DFT results

Ta12Nb3Hg3N7 [C2/m], (001) surface by DFT (r2SCAN) (remark: on (001), next to Hg) => barrier to splitting gaseous H2 in r2SCAN 1.23 eV, energy of H2's fragments side by side in r2SCAN 0.71 eV, transition-state energy for splitting H2 in r2SCAN 1.23 eV
In12Ga4BiP15 [I-43m] by DFT (r2SCAN) => calculated band gap 1.0 eV
LiCu2PSe4(100) surface [I-4] by r2SCAN+rVV10 => surface energy 0.5 J/m2
MgS [P4] by hybrid DFT (HSE06) => calculated band gap 3.4 eV
K2Au3Si4O8 [Pmmm] by DFT (r2SCAN) => magnetic moment 0.0 μB/atom
K8Sc9Zr18O18N18(001) surface [Cm] by the study of adsorption in HSE06 (starting from r2SCAN's structures) => adsorption energy of CO by HSE06 -0.21 eV
MnCo2Al4 [R-3m] by DFT (r2SCAN) => largest atomic moment 3.17 μB, magnetisation 0.00 T, size of the spin polarisation at Fermi level 0.00 %, lead of parallel spins over the best other order -15 meV per magnetic atom
Nb15VMn15Be(10-11) surface [R3m], no spin by DFT (r2SCAN) => surface energy 3.0 J/m2
Ta6Nb5V3B8C8 [Cm] by DFT (r2SCAN) => bulk modulus 310 GPa
TiO2 [I4/m] by DFT (r2SCAN) => mean surface energy of the equilibrium shape 0.70 J/m², share of the equilibrium shape on its main form of face 49 %, flatness of the equilibrium shape 1, elongation of the equilibrium shape 2.16, sphericity of the equilibrium shape 0.86, formation energy of a 5 nm particle -3.208 eV per atom [observed: TiO2 (rutile, P42/mnm): mean surface energy = 2.2 J/m² (surface enthalpy)]
zircon-type YAsO4 [I4_1/amd] by DFT (r2SCAN) => volume 13 Å³/atom [observed: volume = 12.40 Å³/atom (diffraction)]
CaTh3CN3 [Pm-3m] by HSEsol => calculated band gap 0.0 eV
Li2AlF5 [Cmcm] by hybrid DFT (HSE06) => calculated band gap 10.0 eV
ZnBe4Te5 [I-4], H_i by r2SCAN+rVV10, against HSE06's band edges => defect's donor level, below the conduction-band bottom 1.91 eV, defect's acceptor level, above the valence-band top 0.85 eV, defect's deepest level, from the nearer band edge 0.85 eV, formation energy of interstitial H⁺ at the valence-band top 1.46 eV
ZrSnO3 [R-3], (0001) surface by DFT (r2SCAN) (remark: on (0001), next to O and Sn) => barrier to splitting gaseous H2 in r2SCAN 1.06 eV, energy of H2's fragments side by side in r2SCAN 1.00 eV, transition-state energy for splitting H2 in r2SCAN 1.06 eV
CsTaNiAs2 [I-4m2] by r2SCAN+rVV10 => magnetic moment 0.0 μB/atom
Li2SbAsO6 [R3] by r2SCAN+rVV10 => formation energy -1.8 eV/atom
TiInB [P-6m2] by DFT (r2SCAN) => density 6.38 g/cm³, energy above competing phases 59 meV/atom, cohesive energy 5.06 eV/atom, states at Fermi level 0.38 per eV per atom
NaSrScMoO6 [Pc] by DFT (r2SCAN) => shear modulus 79 GPa, Young's modulus 200 GPa
RbY18Au38 [P4/mmm] by DFT (r2SCAN) => magnetic moment 0.0 μB/atom
CaPd2Zn4 [P42/mnm] by DFT (r2SCAN) => volume 17 Å³/atom
YTiSiH [P4/nmm] by DFT (r2SCAN) => volume 16 Å³/atom
FeNi2Pd3 [Cmmm], (010) surface by DFT (r2SCAN) => surface energy 1.9 J/m2
GaSe [P-62c] by r2SCAN+rVV10 => density 4.87 g/cm³, energy above competing phases 9 meV/atom, cohesive energy 3.53 eV/atom [observed: GaSe (hexagonal (lamellar)): density = 5.01 g/cm³]